As measured, MoTe2 (P63/mmc) has a band gap of 0.88 eV (2H, 300 K, infrared measurement at ambient conditions). We ran RS-DDH on 2H-molybdenum ditelluride (P63/mmc) and found that its computed bandgap is 1.0 eV.